DFT results

* As2 Cu3 I2 Ta1 (Cmm2): PBEsol bulk modulus 32 GPa
* Cu1 In1 Sn1 (Amm2): PBEsol formation energy 0.1 eV per atom
* O4 Ta1 V1 (Cmmm): PBEsol net magnetic moment 0.3 μB per atom
* B2 N1 P1 (R3m), +2.4% uniaxial strain along [0001]: PBE0 (remark: doubtful: the step to a band edge, which was taken from another method's bands, may not hold here) calculated band gap 1.5 eV
* CuAlCr4S8 (F-43m), +0.75% biaxial strain in the (001) plane: PBEsol net magnetic moment 0.9 μB per atom
* In5 N2 P3 (Imm2), -2.25% uniaxial strain along [100], other dimensions held: MACE-MPA-0 (machine-learned potential) energy relative to the unstrained cell 4.130 meV/atom, uniaxial stress, positive in tension -2.739 GPa
* Al4 N1 P3 (P-43m): r²SCAN elastic constant C44 81.14 GPa, Poisson's ratio (Hill average) 0.257, Vickers hardness (empirical estimate) 9.544 GPa, longitudinal speed of sound in a polycrystal 8.676 km/s, transverse speed of sound in a polycrystal 4.962 km/s, elastic Debye temperature 633.8 K
* ellisite (Tl3AsS3): rSCAN volume 28 Å³ per atom [measured: volume = 26.41 Å³/atom (diffraction)]